HfTiO4 (P21212), (010) surface, 7.6 Å film by HSE -> theoretical VBM–CBM gap 4.2 eV [lab value: HfTiO4 (orthorhombic, Pbcn): optical gap = 3.42 eV (film, annealed, indirect allowed transition, XPS Hf:Ti 0.38:0.62, optical absorption)]
Nb (Im-3m), (110) surface, 13.8 Å film by DFT-LDA -> electron work function 4.8 eV [lab value: work function = 4.63 eV ((110) face)]
TaNbN2 (C2) by PET-OMat-S (machine-learned potential) -> arithmetic mean of the Voigt and Reuss shear moduli 215.0 GPa, VRH-averaged elastic modulus E 530.5 GPa, frequency of the highest optical mode at Γ in the computed cell 572.4 cm⁻¹, VRH Poisson's ratio 0.234, longitudinal sound speed in the polycrystalline material 7.379 km s⁻¹, transverse wave speed c_T in a polycrystalline solid 4.351 km s⁻¹
(001) Ta2MgO6 surface (No. 136), film 4.6 angstroms in thickness by GGA-PBEsol -> average nearest-neighbor distance 1.870 Å, height difference between the highest and lowest nuclei in the film 4.128 Å, shortest interatomic distance 1.815 Å
(110) ordered Sc0.5In0.5N surface (No. 123), film 9.0 angstroms in thickness by GGA-PBE -> theoretical minimum vertical band gap 0.734 eV
ordered Hf0.5Zr0.25Ti0.25O2 (No. 111), neutral native O interstitial, 24 atoms per supercell, pure elements as reference by GGA-PBEsol (remark: doubtful) -> energy of formation 2.0 eV
rock-salt NaCl (Fm-3m), (110) surface, 11.9 Å film by GGA-PBE -> ionization energy 6.3 eV [lab value: NaCl (Fm-3m): ionisation energy = 8.54 eV (photoelectric threshold)]
InAl6 (C2/m), (100) surface, 14.2 Å film by GGA-PBEsol -> electron work function 4.0 eV
(11-20) α-NaFeO2-type HfSrN2 surface, film 9.9 angstroms in thickness by HSE06@PBE -> theoretical VBM–CBM gap 1.7 eV
Ti2PbSrO6 (No. 25) by r²SCAN -> lattice parameter a 3.910 Å, lattice constant b 7.833 Å, c-axis lattice parameter 4.023 Å
NiAg3, (111) film, about 9 Å thick, with Pt for the outermost Ag by DFT-LDA -> DOS within ~0.2 eV of E_F 1.277 states/eV per atom, near-E_F spin polarization -55.18 %, largest local spin magnetic moment μ_spin 0.534 Bohr magnetons
GeSi2 (C2/m), neutral Ge vacancy, 36-atom cell by GGA-PBEsol -> average nearest-neighbor outward relaxation at the defect site -0.239 Å, maximum host-atom displacement 0.292 Å